Calculations on Cs2Hg3S4 in Ibam with RPBE yield a formation energy of -0.47 eV per atom.

With vdW-DF2, we obtain for cubic perovskite KNiF3 a formation energy of -2.55 eV per atom.

Calculations on α-NaSbS2 with vdW-DF2 yield a formation energy of -0.81 eV per atom.

With vdW-DF3-opt2, we obtain for wurtzite InN in P63mc a formation energy of -0.03 eV per atom. Experimentally, it has a formation enthalpy of -4.8 kcal/mol, or -0.104 eV/atom (298 K).

Calculations on InCl3 in C2/m with r2SCAN+D4 yield a formation energy of -1.45 eV per atom. Experiment gives it a formation enthalpy of -128.4 kcal/mol (298 K).

With optB86b-vdW, we obtain for cubic CaTiO3 in Pm-3m a formation energy of -3.31 eV per atom. Experiment gives CaTiO3 (perovskite, Pnma) a formation enthalpy of -1661 kJ/mol, or -3.4423 eV/atom (298.15 K).

Calculations on CaSiN2 in Pbca with AM05 yield a formation energy of -1.26 eV per atom.

With DFT (LDA), we obtain for Ca4PrO(BO3)3 in Cm a formation energy of -3.27 eV per atom.

Calculations on K3Ta2AsSe11 in Cc with DFT (LDA) yield a formation energy of -0.72 eV per atom.

Calculations on EuCdGeS4 in Ama2 with revPBE yield a formation energy of -0.92 eV per atom.

With DFT-HSE06, we obtain for ReCl3 in R-3m (remark: it relaxed far from the starting structure) a formation energy of -0.76 eV per atom. In experiments on it, the formation enthalpy is -263.6 kJ/mol, or -0.683 eV/atom (hexagonal, 298 K).

With r2SCAN0, we obtain for α-BeCl2 in Ibam a formation energy of -1.67 eV per atom. When BeCl2 (Ibam) is measured, the formation enthalpy is -490.8 kJ/mol, or -1.696 eV/atom (orthorhombic, 298 K).

With revPBE+D3, we obtain for cubic double perovskite Ba2YbTaO6 a formation energy of -3.02 eV per atom.

Calculations on ZrSiO4 in I4_1/amd with DFT-HSE06 yield a formation energy of -3.29 eV per atom. In the lab, it shows a formation enthalpy of -486.4 kcal/mol, or -3.515 eV/atom (tetragonal, 298 K).

Calculations on CuAl2O4 spinel with PET-OMat (a learned potential that was trained on PBE), at its own relaxed structure and not DFT's yield a formation energy of -2.26 eV per atom. When CuAl2O4 (Fd-3m) is measured, the formation enthalpy is -1823 kJ/mol (298 K).

Calculations on C15 CaAl2 in Fd-3m with PBE+D3 yield a formation energy of -0.35 eV per atom. In experiments on it, the formation enthalpy is -100 kJ/mol.

With DFT-r2SCAN, we obtain for Li2Mo2O5(SeO3)2 in Pmn2_1 a formation energy of -1.73 eV per atom.

With DFT-HSE06, we obtain for LuPd3 in Pm-3m a formation energy of -1.03 eV per atom.

With r2SCAN0, we obtain for zero-dimensional perovskite Cs4PbBr6 in R-3c a formation energy of -1.86 eV per atom.

With PET-OMATPES (a learned potential that was trained on r2SCAN), at its own relaxed structure and not DFT's, we obtain for Ca(OH)2 in P-3m1 a formation energy of -2.00 eV per atom. Experiment gives Ca(OH)2 (P-3m1) a formation enthalpy of -235.8 kcal/mol (portlandite, 298 K).

With PET-OMATPES (a learned potential that was trained on r2SCAN), at its own relaxed structure and not DFT's, we obtain for L12 CrPt3 in Pm-3m a formation energy of -0.41 eV per atom.

With r2SCANh, we obtain for tetragonal CsAuCl3 perovskite in I4/mmm a formation energy of -1.27 eV per atom.

Calculations on Co2TiSi in Fm-3m with r2SCAN+D4 yield a formation energy of -0.71 eV per atom. Experiment gives it a formation enthalpy of -245.6 kJ/mol (powder, 298 K, high-temperature direct synthesis calorimetry).

With rev-vdW-DF2, we obtain for Cu2MnAl Heusler alloy a formation energy of -0.11 eV per atom.